With r2SCAN+D3, we obtain for YCl3 (C2/m, No. 12) a unit cell dimension a of 6.870 Å, a lattice constant b of 11.852 Å, a length of lattice vector c of 6.371 Å and a beta of 110.88 deg. As measured, it has a = 6.92, b = 11.94, c = 6.44 Å (diffraction, on the paper's own axes).
With HSEsol, we obtain for ScCu2 (I4/mmm, No. 139) a unit cell dimension a of 3.260 Å and a length of lattice vector c of 8.296 Å.
Calculations on CuSe3Br (Pmna, No. 53) with r2SCAN0 yield a unit cell dimension a of 14.333 Å, a lattice constant b of 4.755 Å and a length of lattice vector c of 7.636 Å. In the lab, it shows a = 14.363, b = 4.488, c = 7.696 Å (diffraction, on the paper's own axes).
With PBEsol, we obtain for LiAl(PO4)(OH) (P-1, No. 2) a unit cell dimension a of 5.028 Å, a lattice constant b of 5.213 Å, a length of lattice vector c of 7.033 Å, an interaxial angle alpha of 106.39 deg, a beta of 109.06 deg and a unit-cell parameter γ of 98.31 deg. As measured, LiAl(PO4)(OH) (P-1) has a = 5.18, b = 7.15, c = 5.04 Å (triclinic montebrasite, structure determination from earlier work, on the paper's own axes).